Calculated properties

Compound, Space group, Case, Functional, Remark, Result, expt.
Rh2Sn(100) surface, Pnma, 11.0 Å slab, DFT (PBEsol), -, WF 4.54 eV, -
Sr2RuNbO6(100) surface, I4/m, 11.1 Å slab, RPBE, -, electronic density of states near the Fermi level (within about 0.2 eV) 0.303 states/eV per atom; spin polarization P close to the Fermi level -89.60 %; max. atomic spin moment ms 0.864 μ_B, -
SrZrAg2Ga2, Imm2, -, DFT (PBE), -, formation energy per atom -0.27 eV/atom, -
Nb3WSi8(010) surface, Immm, 8.1 Å slab, DFT (PBE), -, WF 4.22 eV, -
HfAl, P4/mmm, "neutral H interstitial, aluminum-rich, 32 atoms/cell", AM05, doubtful: it includes the strain energy of another functional's geometry, defect formation enthalpy ΔHf -0.09 eV, -
NiAl5, C2/m, -, DFT-LDA, -, formation energy per atom -0.15 eV/atom, -
V2N, I4_1/amd, -, DFT (PBEsol), -, cell volume per atom 10.4 Å^3/atom, -
Sn3GeO8, Immm, "neutral Sn vacancy (site 1 of 2), 24-atom cell, from the pure elements", DFT (PBE), doubtful: it includes the strain energy of another functional's geometry, defect formation enthalpy ΔHf 11.46 eV, -
ZrTiSi4(010) surface, Amm2, 5.4 Å slab, DFT (PBEsol), -, mean nearest-neighbor separation 2.507 Å; film thickness (nucleus to nucleus) 3.878 Å; separation of the closest pair of atoms 2.384 Å, -
Ge3Si, P3m1, -, GFN1-xTB (tight binding), -, calculated gap between the highest occupied and lowest unoccupied levels 0.050 eV, -
InBP2(11-20) surface, R3m, 7.3 Å slab, DFT (PBE), doubtful: it includes the strain energy of another functional's geometry, γ_surf 0.05 J/m^2, -
3R-MoS2, R3m, "two-dimensional crystal, 3L", HSE06@PBE, "doubtful: the step to a band edge, which was taken from another method's bands, may not hold here", calculated Eg^dir 2.208 eV, -
HgZnS2, R3m, "neutral S on the Hg site, 28-atom supercell, referenced to the pure elements", RPBE, -, defect formation enthalpy ΔHf 2.73 eV, -
BN, P-6m2, -, rev-vdW-DF2, doubtful, unit-cell parameter c 6.522 Å, "a = 2.504, c = 6.674 Å (α-BN, graphite type)"
Hf6AlSiC4, P-6m2, "neutral native Si interstitial, 36-atom supercell, referenced to the pure elements", DFT (PBEsol), doubtful: it includes the strain energy of another functional's geometry, defect formation enthalpy ΔHf -0.25 eV, -
In3GaP4, Cm, "neutral Ga on the In site (site 2 of 3), cell size N_atoms = 32", PBE+D3, -, calculated max. energy gap near EF 0.383 eV; calculated gap between the highest occupied and lowest unoccupied levels 0.383 eV, "In0.75Ga0.25P (P63mc): band gap 1.6 eV (nanostructure, 10 K, photoluminescence assigned to band-to-band emission)"